First-principles data

Compound, Space group, System, Theory, Remark, Result, experiment
Mg2HgZnS4, P3m1, -, r2SCAN, without LO-TO splitting, ω_max(Γ) 385 cm^-1, -
Ca2Mg2Si3Ge3, Pm, -, r2SCAN, -, formation energy -0.21 eV/atom, -
PbB2GeO6, R-3, -, PBEsol, -, lowest q = 0 optical phonon frequency ν_opt (minus sign if imaginary) 88.45 cm^-1; average electronic part of the relative permittivity 4.101; directionally averaged long-wavelength refractive index 2.025; Δn (ne − no) -0.084, -
TaNb3As2P2, Cm, (001) plane strained biaxially by -1.2%, MACE-MPA-0 (machine-learned potential), without LO-TO splitting, ω_max(Γ) 328 cm^-1, -
CuAu-type In0.5Ga0.5P, -, "ε = +1% along [001], all other strain components zero", DD-r2SCANH, -, computed band-gap energy 1.73 eV, "unstrained In0.5Ga0.5P (alloy, F-43m): band gap = 1.9 eV (295 K)"
PdNiCl6, R-3, -, r2SCAN, not the ground state, directionally averaged hole effective mass (harmonic mean) 2.265 m_e; highest spin moment of any atom 1.509 μB, -
Ti4RuCu, P4/mmm, -, HSE06, -, computed band-gap energy 0.00 eV, -
Hg3S2Se, Cmc21, -, HSE06, -, computed minimum direct band gap 0.270 eV, -
Hf2NbAl, P4/mmm, -, rev-vdW-DF2, -, density of states within about 0.2 eV of the Fermi energy 1.200 states/eV per atom; Fermi velocity averaged over the Fermi surface 2.718 10⁵ m/s, -
BaCaIrAgN, Imma, -, LAK, -, computed band-gap energy 0.00 eV, -
Cu3Au-type VPt3, -, uniaxially strained by +1.5% along [001], r2SCAN, -, mean atomic volume 14.9 A^3/atom, unstrained VPt3 (Pm-3m): volume = 14.59 Å³/atom (diffraction)
wurtzite boron monophosphide, -, -, HSE06, -, computed band-gap energy 1.71 eV, BP (phase not stated): band gap = 2.1 eV (approximate value)
BaIn2Ga2, I4/mmm, "biaxially strained by +3.6% in the (110) plane, cell otherwise fixed", r2SCAN, -, density of states within about 0.2 eV of the Fermi energy 0.264 states/eV per atom; E_strained − E_unstrained 21.24 meV atom⁻¹; mean in-plane stress (negative in compression) 3.288 GPa, -
K4Na2PBi, P-6m2, -, r2SCAN, without LO-TO splitting, ω_max(Γ) 174 cm^-1, -
InGa5P3Bi3, P3m1, -, PBEsol, -, formation energy -0.01 eV/atom, -
MgZn3S2Te2, C2, -, HSE06, -, lattice parameter a 12.97 Å; unit-cell edge length b 5.847 Å; cell parameter along the c axis 5.869 Å; mass density 4.488 g/cm³; avg. NN distance rNN 2.455 Å; cell angle beta (conventional cell) 116.2 deg, -
In2AuSn2, P3m1, -, SOGGA, -, density of states within about 0.2 eV of the Fermi energy 0.409 states/eV per atom, -
LaAuAl5, P4/mmm, -, r2SCAN+SOC, -, formation energy -0.35 eV/atom, -
Hf2InB2, Cmmm, -, HSE06, -, lowest q = 0 optical phonon frequency ν_opt (minus sign if imaginary) 101.0 cm^-1, -
HgZn5S3Se3, P3m1, -, HLE17, -, directionally averaged hole effective mass (harmonic mean) 0.523 m_e, -
Zn2HfO4, C2/m, (010) plane strained biaxially by +0.5%, HSE06, -, computed minimum direct band gap 4.518 eV; E_strained − E_unstrained 0.530 meV atom⁻¹; mean in-plane stress (negative in compression) 1.310 GPa, -
CuAuAgIn, I-4m2, -, r2SCAN, -, computed band-gap energy 0.00 eV, -
AgHg2GaTe4, I-42m, (001) plane strained biaxially by -2.4%, r2SCAN, -, lattice strain Δd/d0 of the (001) planes 3.207 %, -
ZnCdSSe, Cm, -, HSE06, -, computed minimum direct band gap 2.123 eV, "Cd0.5Zn0.5S0.5Se0.5 (wurtzite, P63mc): band gap = 2.45 eV (film, 300 K, optical transmission)"
Cu3Sn2Pb, R32, -, LDA, -, mean atomic volume 18.6 A^3/atom, -
Ca2MgSe3, Cc, -, PBEsol, -, arithmetic mean of the Voigt and Reuss shear moduli 5.96 GPa; Young's modulus E in the Hill approximation 16.97 GPa; largest normal-mode wavenumber at the simulation cell's Brillouin-zone center 268.7 cm^-1; excess enthalpy over a mechanical mixture of F-43m MgSe and F-43m CaSe 14.15 meV atom⁻¹; polycrystalline Poisson's ratio ν (Hill average) 0.424; polycrystalline longitudinal sound velocity 3.882 km/s, -
Ca2In2Se5, P-3m1, -, PET-MAD-S 1.6+D3(BJ) (machine-learned potential), -, arithmetic mean of the Voigt and Reuss shear moduli 14.47 GPa; Young's modulus E in the Hill approximation 38.22 GPa; stiffness matrix element C11 66.22 GPa; stiffness matrix element C12 30.36 GPa; stiffness matrix element C13 18.93 GPa; stiffness matrix element C33 54.52 GPa, -
CaCu4In, F-43m, uniaxially strained by -1.5% along [001], HSE06, -, mean atomic volume 16.0 A^3/atom, -
niobium trialuminide (NbAl3), P4/mmm, -, r2SCAN, -, "mass density 4.401 g/cm³; avg. NN distance rNN 2.781 Å; lattice parameter a 2.781 Å; cell parameter along the c axis 8.481 Å; ⟨dNN⟩ (Nb site, 12-fold coordination) 2.851 Å", "NbAl3 (DO22, I4/mmm): density = 4.5 g/cm³ (approximate)"
MgCuInTe3, Cm, -, MACE-MPA-0 (machine-learned potential), -, arithmetic mean of the Voigt and Reuss shear moduli 15.77 GPa; Young's modulus E in the Hill approximation 42.05 GPa; polycrystalline Poisson's ratio ν (Hill average) 0.333; polycrystalline longitudinal sound velocity 3.550 km/s; shear sound speed (polycrystalline) 1.776 km/s; Debye temperature from elastic constants 186.1 K, -
Fe3NiCo2, Cmmm, -, HSE06, doubtful: the cell isn't fully relaxed, density of states within about 0.2 eV of the Fermi energy 0.250 states/eV per atom; electron spin polarization in an energy window around EF -17.09 %; highest spin moment of any atom 3.407 μB, -
Rh5Cu, P4/mmm, pressure: 16 GPa, r2SCAN, -, mean atomic volume 12.7 A^3/atom, -